Compound  Symmetry  Case  expt.  Functional  Remark  Result
hexagonal VZnGa  P63/mmc, hexagonal  at 3 GPa  -  OFR2  -  mean atomic volume 14 Å³ per atom
rocksalt cadmium(II) sulfide  Fm-3m, cubic  -4.5% biaxial strain in the (110) plane, other dimensions held  -  hybrid DFT (HSE06)  -  mean NN distance 2.607 Å; smallest first-neighbour distance of sulfur 2.607 Å; d_max from S to its first coordination shell 2.669 Å
orthorhombic Pt5Ni7  C222, orthorhombic  -  -  MACE-MPA-0 (machine-learned potential)  -  bulk modulus 219 GPa
L21 TiFe2Ga  -  -  -  AM05  doubtful: the cells may differ in a second way, such as a distortion that only some of them made, so their differences needn't come from the stated change  electronic density of states near the Fermi level (within about 0.2 eV) 0.912 states/eV per atom
tetragonal Ba2YAuO6  P4/mmm, tetragonal  P4/mmm order with 67% unlike pairs  -  DFT (r2SCAN)  -  energy difference ΔE with respect to the Fm-3m ordered configuration 89.92 meV/atom
InSeBr  P63mc  -  -  RPA@r²SCAN  -  ΔHf -0.9 eV/atom
trigonal Ba2Sc3GaO8  P3, trigonal  on the lattice of Ba2Al3GaO8  -  hybrid DFT (HSE06)  -  theoretical energy band gap 4.8 eV
Al  Fm-3m  -  volume = 16.41 Å³/atom (diffraction)  TPSS  -  mean atomic volume 16 Å³ per atom
monoclinic C28H20F4N6  P21/m, monoclinic  at 1.5 GPa  -  rVV10  -  lowest q = 0 optical phonon frequency ν_opt (minus sign if imaginary) 20.54 cm⁻¹
monoclinic Y2Ag2Cd3  C2/m, monoclinic  -  -  r²SCAN+rVV10  -  electronic density of states near the Fermi level (within about 0.2 eV) 0.585 states/eV per atom
L12-ordered CoPt3  -  +1.5% uniaxial strain along [110]  unstrained CoPt3 (Cu3Au type, Pm-3m): ordered moment = 1.64 μB (for Co, atomically ordered)  DFT (r2SCAN)  -  electronic density of states near the Fermi level (within about 0.2 eV) 0.778 states/eV per atom; Fermi velocity averaged over the Fermi surface 4.183 10⁵ m/s; spin polarization around the Fermi energy -11.94 %; largest atomic spin magnetic moment 2.283 μB; E_strained − E_unstrained -64.60 meV/atom; axial stress under uniaxial loading (tensile positive) 3.762 GPa
orthorhombic ordered Ta1.5Nb0.5W  Cmmm, orthorhombic  -  -  DFT-PBEsol  -  electronic density of states near the Fermi level (within about 0.4 eV) 0.955 states/eV per atom